First-principles data

At the vdW-DF-C09 level, trigonal BaSi$_2$ (+1.6% axial strain in the [11$\bar{2}$0] direction) shows a theoretical VBM–CBM gap of 0.00 eV. Measurements on unstrained BaSi2 (orthorhombic BaSi2 type, Pnma) find a band gap of 1.3 eV (300 K, indirect).

According to GGA-PBEsol, Ir$_{12}$Co$_2$Ni [I4/m] (ε$_{biax}$ = -0.8% in the (001) plane) has a net magnetization of 0.22 μB/atom.

At the GGA-PBEsol level, Ba$_2$CuSi$_2$O$_7$ [P$\bar{4}$2$_1$m] (at 4 gigapascals) shows a maximum local spin moment of 0.616 μB.

At the r²SCAN level, NaWF$_6$ [Fm$\bar{3}$m] shows a cell volume per atom of 17.9 Å³ per atom.

At the PBEsol0 level, Ag$_2$Al$_2$STe$_3$ [Pc] (ordered, space group P1, 42% unlike pairs) (remark: doubtful: it includes the strain energy of another functional's geometry) shows an E − E(C2 ordering) of 8.131 meV/atom.

According to SevenNet-l3i5 (machine-learned potential), Mg$_3$WCu$_{12}$ [P4/mmm] has an elastic stiffness constant C$_{44}$ of 57.00 GPa, a ν$_{VRH}$ of 0.370, a polycrystalline longitudinal sound velocity of 4.714 km s⁻¹, a transverse acoustic velocity v$_T$ in polycrystalline form of 2.142 km s⁻¹ and a θ$_D$ from elastic constants of 303.6 K.

According to GGA-PBEsol, BaLaNiSbO$_6$ [Cm] (at 4 gigapascals) has a cell volume per atom of 12.5 Å³ per atom.

According to GGA-PBEsol, CuInTe$_2$ [I$\bar{4}$2d] (ε$_{biax}$ = +2% in the (001) plane) has a cell volume per atom of 30.0 Å³ per atom. In experiments on unstrained CuInTe2 (I-42d), the volume is 29.33 Å³/atom (diffraction).

At the HSE level, YTiTa$_2$O$_8$ [I$\bar{4}$] shows a formation enthalpy of -3.17 eV per atom.

According to GLLB-SC, Sn$_4$Te$_3$SeH$_4$I$_4$ [R3m] has an electron effective mass of 0.58 m_e.

At the r²SCAN level, NaLaTi$_2$O$_6$ [P4/mmm] shows a theoretical density of 5.019 g/cc, a mean nearest-neighbour (NN) spacing of 2.084 angstrom, a unit-cell parameter a of 3.866 angstrom, a cell parameter along the c axis of 7.827 angstrom and a mean distance d$_{avg}$ of the 6 nearest atoms from the Ti site of 1.948 angstrom.

According to r²SCAN, BaAu2BiSb [P21/m] has a unit-cell parameter a of 4.940 angstrom, a b-axis length of 4.884 angstrom, a cell parameter along the c axis of 11.50 angstrom, a theoretical density of 10.32 g/cc, a mean nearest-neighbour (NN) spacing of 2.914 angstrom and a β angle of the conventional unit cell of 90.95 degrees.

At the r²SCAN level, BaCuBiS3 [P21/m] (+0.75% uniaxial strain along [010]) shows a longest S bond length in the first coordination shell of 3.207 angstrom and a mean transverse strain ε$_{trans}$ of -0.219 %.

According to GGA-PBEsol, Sr6In2O [Fm-3m] has an electronic density of states near the Fermi level (within about 0.2 eV) of 1.213 states/eV per atom, a Hill shear modulus of 10.22 GPa, an isotropic Young's modulus in the Voigt–Reuss–Hill (VRH) scheme of 27.41 GPa, an elastic stiffness constant C$_{11}$ of 32.48 GPa, an elastic stiffness constant C$_{12}$ of 26.82 GPa and an elastic stiffness constant C$_{44}$ of 22.29 GPa.

According to PBEsol+SOC, LaOs2Ge2 [I4/mmm] has an electronic density of states near the Fermi level (within about 0.2 eV) of 0.573 states/eV per atom.

According to r²SCAN+D4, C$_4$O$_2$Se$_4$ [P2$_1$/c] (ε$_{biax}$ = -0.75% in the (010) plane) has a theoretical smallest direct gap of 2.736 eV.